When NaLaRuH6 [F-43m] (+6.75% shear strain between [001] and [110]) is calculated with HISS, the calculated energy gap is 4.3 eV. We ran WC on BaAg2SnS4 [I222] and found that its calculated direct gap Eg,dir is 1.085 eV. We ran r²SCAN+D3(BJ)-ATM+SOC on ZrTe2 (zirconium telluride) [R-3m, rhombohedral] and found that its calculated energy gap is 0.0 eV. When V3Ge (vanadium germanide) [P4/mmm, tetragonal] is calculated with optPBE-vdW, the atomic volume is 14 Å^3/atom. In the lab, V3Ge (Pm-3n) shows a volume of 13.65 Å³/atom (diffraction). We ran r²SCAN+rVV10 on MoN2F4 [P-1] (at 1 GPa) and found that its lattice parameter a is 3.255 Å, its length of lattice vector b is 4.371 Å, its c is 7.286 Å, its theoretical density is 3.232 g/cc, its avg. NN distance rNN is 1.685 Å and its distance from nitrogen to the closest atom in its first coordination shell is 1.093 Å. When the Nb-Ta-Mo compound NbTaMo4 [P3m1, trigonal] is calculated with DFT-r2SCAN, the DOS near EF (about ±0.2 eV) is 0.462 states/eV per atom, the intraband plasma frequency ωp (isotropic average) is 7.205 eV, the basal-plane Drude plasma energy ħω_p is 7.500 eV, the c-axis Drude plasma frequency is 6.573 eV, the ρ0λ averaged over transport directions is 8.155 10⁻¹⁶ Ω m² and the resistivity–mean free path product in the basal plane is 7.655 10⁻¹⁶ Ω m². When CdZn3S3Te [Cm, monoclinic] (under uniaxial strain of +3% in the [100] direction) is calculated with WC, the calculated energy gap is 0.2 eV. We ran DFT-HSE06 on zinc-blende AlP [F-43m] (+1.5% biaxial strain in the (111) plane) and found that its calculated energy gap is 2.2 eV. Experimentally, unstrained AlP (F-43m) has a band gap of 2.45 eV (300 K). We ran DFT-PBEsol on FeZnSn2O6 [R3] and found that its ΔHf is -1.4 eV per atom. We ran PET-OMAD-S (machine-learned potential) on BaSrBeAs2 [Cmc21] and found that its polycrystalline shear modulus in the Voigt-Reuss-Hill approximation is 27.01 GPa, its E_VRH is 65.70 GPa, its VRH Poisson's ratio is 0.216, its isotropic aggregate VP is 4.053 km s⁻¹, its polycrystalline transverse sound velocity is 2.439 km s⁻¹ and its Debye temperature from elastic constants is 264.2 K. We ran PBEsol+SOC on Os3As2 (osmium arsenide) [P-3m1, trigonal] and found that its DOS near EF (about ±0.2 eV) is 0.732 states/eV per atom. When orthorhombic Bi2SiO5 [Cmc21, orthorhombic] is calculated with DFT-r2SCAN (remark: without LO-TO splitting), the highest phonon wavenumber at q = 0 (without LO–TO splitting) is 1032 cm^-1. We ran MACE-MPA-0 (machine-learned potential) on the Sc-Au-Ag-Ga compound ScAu2AgGa2 [P-3m1, trigonal] and found that its bulk modulus B is 87 GPa. When Na4RaP2 (sodium radium phosphide) [R-3m, rhombohedral] is calculated with PET-MAD-S 1.6 (machine-learned potential) (remark: without LO-TO splitting), the highest phonon wavenumber at q = 0 (without LO–TO splitting) is 252 cm^-1. We ran PET-OMAD-S+D3(BJ) (machine-learned potential) on SiBr4 [I-42m, tetragonal] (under 1 GPa pressure) and found that its lowest zone-center optical phonon frequency (negative if imaginary) is 57.97 cm^-1. We ran r²SCAN+SOC on Mg6SiSn [Amm2] and found that its atomic volume is 21 Å^3/atom. We ran MACE-MPA-0 (machine-learned potential) on C15 NbCo2 ((001) biaxial strain, ε = +2%) (remark: without LO-TO splitting) and found that its highest phonon wavenumber at q = 0 (without LO–TO splitting) is 300 cm^-1. We ran DFT-HSE06 on HfZr2CN2 [Imm2, orthorhombic] and found that its DOS near EF (about ±0.2 eV) is 0.225 states/eV per atom. We ran DFT-PBEsol on the In-Zn compound InZn [Pmmn, orthorhombic] and found that its DOS near EF (about ±0.2 eV) is 0.343 states/eV per atom, its intraband plasma frequency ωp (isotropic average) is 10.24 eV and its ρ0λ averaged over transport directions is 7.266 10⁻¹⁶ Ω m². When ZnAl2O4 (zinc aluminum oxide) [Imma, orthorhombic] is calculated with DFT (LDA) (remark: doubtful: it includes the strain energy of another functional's geometry), the ΔHf is -2.9 eV per atom. In the lab, ZnAl2O4 (gahnite, Fd-3m) shows a formation enthalpy of -493.6 kcal/mol (298 K). We ran r²SCANh on MgBeGe2P4 [I-4, tetragonal] ((001) biaxial strain, ε = -3.6%) and found that its calculated direct gap Eg,dir is 2.150 eV, its E_strain is 22.38 meV/atom and its avg. in-plane stress (+ = tension) is -5.324 GPa. We ran DFT (LDA) on ScSi2 [P6/mmm] and found that its atomic volume is 16 Å^3/atom. Experimentally, it has a volume of 14.97 Å³/atom (diffraction). We ran DFT-r2SCAN on the Pd-Ni-Sn compound PdNiSn [P4/nmm, tetragonal] and found that its ΔHf is -0.3 eV per atom. We ran PET-OMAD-S (machine-learned potential) on InGaAl2N4 (indium gallium aluminum nitride) [R-3m, rhombohedral] (under 5 GPa pressure) and found that its atomic volume is 9 Å^3/atom.